Calculated properties

Co [Fm-3m] by PBEsol (remark: doubtful) => elastic constant C$_{12}$ 198.2 GPa, Hill-averaged Poisson ratio 0.292, longitudinal wave speed c$_L$ in a polycrystal 6.597 km/s; vs experiment: C12 = 160 GPa (298 K), Poisson's ratio = 0.337 (β (fcc), 298 K); Co (P63/mmc): longitudinal speed of sound = 5.732 km/s
bcc iron by PBEsol => elastic constant C$_{12}$ 175.9 GPa, elastic constant C$_{44}$ 125.4 GPa, largest single-site spin moment (m$_{max}$) 2.101 μ_B; vs experiment: C12 = 135 GPa (α, single crystal, 298 K), C44 = 116.4 GPa (α, single crystal), ordered moment = 2.22 μB (bcc, for Fe, polarised neutron diffraction)